{"formula": "V3B4", "sg": "Immm", "xc": "DFT (r2SCAN)", "unit-cell parameter a [Å]": 2.968, "b-axis length [Å]": 3.025, "c lattice constant [Å]": 13.15, "crystal density [g/cm3]": 5.513, "average nearest-neighbor distance ⟨dNN⟩ [Å]": 1.951, "measured": "a = 2.986, b = 3.03, c = 13.18 Å (diffraction, on the paper's own axes), density 5.44 g/cm³ (D7b, orthorhombic, calculated from the unit cell)"}
{"formula": "tetragonal Hf₃ZrRh₂", "sg": "P4/mmm, tetragonal", "xc": "DFT (r2SCAN)", "ρλ along the c-axis [10⁻¹⁶ Ω m²]": 22.38}
{"formula": "CaAg2S2", "sg": "I41/amd", "xc": "PET-OMAD-S (machine-learned potential)", "remark": "without LO-TO splitting", "highest phonon wavenumber at q = 0 (without LO–TO splitting) [cm^-1]": 346}
{"formula": "BeCdSn2Bi4", "sg": "I-4", "xc": "DFT (PBEsol)", "mean density of states in a window of roughly ±0.2 eV centred on EF [states/eV per atom]": 0.116}